Computed values

GeHf$_2$N$_4$ (No. 6) was studied in PBE0@PBE, where its calculated energy band gap equals 3.27 eV.
Mg$_4$PTe$_2$Br (No. 25) was studied in GGA-PBE, where its calculated energy band gap equals 1.32 eV.
Within vdW-DF, Ga$_5$InSbAs$_5$ (No. 156) ((0001) in-plane biaxial strain of +2%) is found to have a calculated energy band gap of 0.00 eV.
Within r²SCAN, strontium titanium ruthenium oxide (Sr$_2$TiRuO$_6$) (No. 123) (+3.6% equibiaxial strain in (100), other strain components zero) is found to have a calculated energy band gap of 0.00 eV.
Within GGA-PBE, Si$_2$Ge$_2$C (No. 8) is found to have a calculated energy band gap of 0.00 eV.
ordered CdSe$_{0.5}$Te$_{0.5}$ (No. 156) ((0001) in-plane biaxial strain of -1.6%) was studied in LAK, where its calculated energy band gap equals 0.93 eV.
Within HSE06@PBE, ordered Mg$_{0.25}$Zn$_{0.75}$O (No. 8) is found to have a calculated energy band gap of 3.20 eV. Experimentally, Mg0.25Zn0.75O (alloy, P63mc) has a band gap of 3.83 eV (film, optical absorption).
hafnium niobium nitride (HfNb$_4$N$_5$) (No. 139) (at 6 GPa) was studied in r²SCAN, where its calculated energy band gap equals 0.00 eV.